Calculated properties

compound; symmetry; system; experiment; theory; remark; result
InAlPSb; Cm; -; -; r2SCAN meta-GGA; doubtful; CBM effective mass 0.12 m_e
TaRu2Si; P4/mmm, tetragonal; -; -; r2SCAN meta-GGA; -; heat of formation -0.55 eV atom⁻¹
MgYScAl; F-43m, cubic; -; -; HSE06 hybrid DFT; -; "density of states N(E) averaged over approximately EF ± 0.2 eV 0.424 states/eV per atom; mean magnitude of the group velocity on the Fermi surface 4.871 10⁵ m/s; GH 43.83 GPa; Young's modulus (Voigt–Reuss–Hill average) 106.5 GPa; single-crystal elastic constant C11 89.59 GPa; single-crystal elastic constant C12 48.33 GPa"
Tl4H4TeSe3; P1, triclinic; -; -; rVV10; -; "GH 6.42 GPa; Young's modulus (Voigt–Reuss–Hill average) 16.14 GPa; formation energy referenced to the P-1 phases of TlHSe and TlHTe 2.727 meV atom⁻¹; isotropic Poisson ratio (VRH) 0.256; aggregate compressional wave velocity VP 1.801 km/s; speed of sound (shear waves, polycrystal) 1.032 km/s"
ErPdSn; P-62m, hexagonal; -; ErPdSn (Pnma): ordered moment = 9 μB (for Er, at 1.5 K); DFT (PBEsol); -; "density of states N(E) averaged over approximately EF ± 0.2 eV 2.567 states/eV per atom; electron spin polarization in an energy window around EF -82.56 %; maximum site-projected spin moment 2.562 μB"
Y4Zr4Pb3Sb; I4mm; -; -; HSE12s; doubtful; formation energy referenced to the P4/nmm phases of YZrPb and YZrSb -4.085 meV atom⁻¹
MgRh2In; Fm-3m, cubic; -; -; PBEsol+DMFT; -; "long-time d-shell moment in the paramagnet (maximum over sites) 0.056 μB; max. instantaneous d moment 1.087 μB; quasiparticle mass enhancement factor m*/mb 1.137"
Cd4MgZnSe5Te; Cm, monoclinic; under biaxial strain of -2% in the (001) plane; -; r2SCAN meta-GGA; -; "strain energy per atom 4.742 meV atom⁻¹; average in-plane stress (σxx + σyy)/2 (tensile > 0) -1.358 GPa"
α-cristobalite germanium dioxide; P4_12_12, tetragonal; -; GeO2 (rutile, P42/mnm): band gap = 4.68 eV; HSE06 hybrid DFT; -; calculated band gap 5.50 eV
Cu4Co4Pt2MnNi; I4/mmm; -; -; SOGGA11; -; volume per atom 13.0 A^3/atom
Ba2CuAgO8; P1, triclinic; -; -; MS0; doubtful; CBM effective mass 1.88 m_e
YNiCdSi2; I-4m2; -; -; optB86b-vdW; -; heat of formation -0.47 eV atom⁻¹
CaMg2Au2; I4/mmm, tetragonal; -; -; PET-MAD-S 1.6 (machine-learned potential); -; volume per atom 22.3 A^3/atom
ZrTaMo2; Fm-3m, cubic; -; -; DFT-LDA; -; "density of states N(E) averaged over approximately EF ± 0.2 eV 1.065 states/eV per atom; mean magnitude of the group velocity on the Fermi surface 5.569 10⁵ m/s"
Rb2SeBr4; I4/mmm, tetragonal; biaxially strained by +2% in the (110) plane, cell otherwise fixed; -; evGW0@r2SCAN; -; calculated Eg^dir 4.621 eV
Na2TlBiI4Br2; P1, triclinic; -; -; r2SCAN meta-GGA; -; volume per atom 39.6 A^3/atom
Na2LiGaI4; I4/mmm; -; -; DFT (PBEsol); -; volume per atom 31.3 A^3/atom
magnesium zirconate; R-3c, rhombohedral; -; -; r2SCAN meta-GGA; -; "lowest Γ-point phonon frequency excluding acoustic modes (imaginary reported as negative) -202.8 cm-1; average electronic part of the relative permittivity 4.079; long-wavelength index of refraction (isotropic average) 2.020; ne − no 0.028"
Hf2SnPtTe8; P3m1, trigonal; -; -; rVV10; -; volume per atom 30.9 A^3/atom
InGa5As6; P31m, trigonal; -; -; HSE06 hybrid DFT; -; calculated band gap 1.09 eV
In4HfO8; C2/m, monoclinic; -; -; r2SCAN+D3(BJ); -; volume per atom 14.5 A^3/atom
Zn2AuCu; P4/mmm, tetragonal; using the Pt2AuCu cell parameters; -; r2SCAN+D3(BJ); -; "density of states N(E) averaged over approximately EF ± 0.2 eV 0.261 states/eV per atom; mean magnitude of the group velocity on the Fermi surface 10.14 10⁵ m/s"
SrAg2Te2; I4/mmm, tetragonal; -; -; r2SCAN meta-GGA; -; "lattice parameter a 4.280 angstrom; c-axis length 15.23 angstrom; density 6.651 g/cc; mean distance to the closest neighbouring atom 3.039 angstrom"
Ti6InGa; P-6m2; -; -; HSE06 hybrid DFT; -; heat of formation -0.23 eV atom⁻¹